Calculated properties

r2SCAN predicts that MnCoGe [P63mc] has a mean atomic volume of 12.8 A^3/atom.
HSE06 predicts that triclinic CaLa8Sc7O24 [P-1] has a mean atomic volume of 13.5 A^3/atom.
In experiments on SnTe (Fm-3m), the volume is 31.11 Å³/atom (diffraction). optB86b-vdW predicts that orthorhombic SnTe (tin telluride) [Pnma] has a mean atomic volume of 31.8 A^3/atom.
r2SCAN predicts that triclinic Au9Ge2O8(NO3) [P1] has a mean atomic volume of 15.4 A^3/atom.
PBEsol gives tetragonal MnGa2 [P4/mmm] a mean atomic volume of 14.4 A^3/atom.
PBEsol gives cubic W7Mo24Pt [Fm-3m] a mean atomic volume of 15.4 A^3/atom.
r2SCAN+rVV10 predicts that SrAg3As2 [P-3m1] has a mean atomic volume of 21.2 A^3/atom.
r2SCAN predicts that tetragonal Mn8Ge [I4/mmm] (NSP calculation) has a mean atomic volume of 10.8 A^3/atom.
r2SCAN gives monoclinic Pd7SnSb2 [P21/m] a mean atomic volume of 16.9 A^3/atom.
Measurements on YbNiAl2 (Cmcm) find a volume of 17.04 Å³/atom (293 K, diffraction). r2SCAN predicts that orthorhombic YbNiAl2 [Cmcm] has a mean atomic volume of 17.6 A^3/atom.
r2SCAN predicts that MgCdSn2P4 [I-4] has a mean atomic volume of 25.2 A^3/atom.
r2SCAN gives rhombohedral Ni2O3 (nickel(III) oxide) [R-3] a mean atomic volume of 8.9 A^3/atom.